Calculated properties

Calculations on Magnéli phase O₇V₄ with r2SCAN yield a shear modulus μ of 88 GPa and an elastic modulus (E) of 233 GPa.
Calculations on alpha′-Ag3In (Pm-3m) with r2SCAN yield a shear modulus μ of 22 GPa and an elastic modulus (E) of 60 GPa. When Ag3In (alloy, P63/mmc) is measured, the Young's modulus is 82.3 GPa (303 K, nanoindentation).
Calculations on GeIn₃O₆ (R-3) with r2SCAN yield a shear modulus μ of 59 GPa and an elastic modulus (E) of 158 GPa.
Calculations on AuMo₇Se₁₆ (P1) with r²SCAN+rVV10 yield a shear modulus μ of 25 GPa and an elastic modulus (E) of 63 GPa.
With r2SCAN, we obtain for Y5ZrN4 (C2/m) a shear modulus μ of 78 GPa and an elastic modulus (E) of 192 GPa.
With r²SCAN+rVV10, we obtain for Ge₂SrZn (P2₁/m) a shear modulus μ of 39 GPa and an elastic modulus (E) of 96 GPa.
Calculations on CoFeNi₃ (Cm) with r2SCAN yield a shear modulus μ of 95 GPa and an elastic modulus (E) of 248 GPa.
Calculations on pyrite-type Se₂Zn with r2SCAN yield a shear modulus μ of 30 GPa and an elastic modulus (E) of 79 GPa.
Calculations on Mg₁₅O₄₈Si₁₆W (Cm) with r2SCAN yield a shear modulus μ of 110 GPa and an elastic modulus (E) of 285 GPa.
With r2SCAN, we obtain for ErIrSi (Pnma) a shear modulus μ of 85 GPa and an elastic modulus (E) of 218 GPa.
With r2SCAN, we obtain for Co₈Sn₄Y₃ (P6₃mc) a shear modulus μ of 48 GPa and an elastic modulus (E) of 126 GPa.
With r2SCAN, we obtain for AlFeHf (Cmcm) a shear modulus μ of 91 GPa and an elastic modulus (E) of 221 GPa.
With r2SCAN, we obtain for Ti6O2N (P-31m) a shear modulus μ of 102 GPa and an elastic modulus (E) of 263 GPa.
Calculations on Ag₂CaGe₂ (I4/mmm) with r2SCAN yield a shear modulus μ of 33 GPa and an elastic modulus (E) of 86 GPa.
With r2SCAN, we obtain for Hf₂ScSn (Cmcm) a shear modulus μ of 51 GPa and an elastic modulus (E) of 130 GPa.
With r2SCAN, we obtain for LaO₄Y (P2₁/m) a shear modulus μ of 56 GPa and an elastic modulus (E) of 142 GPa.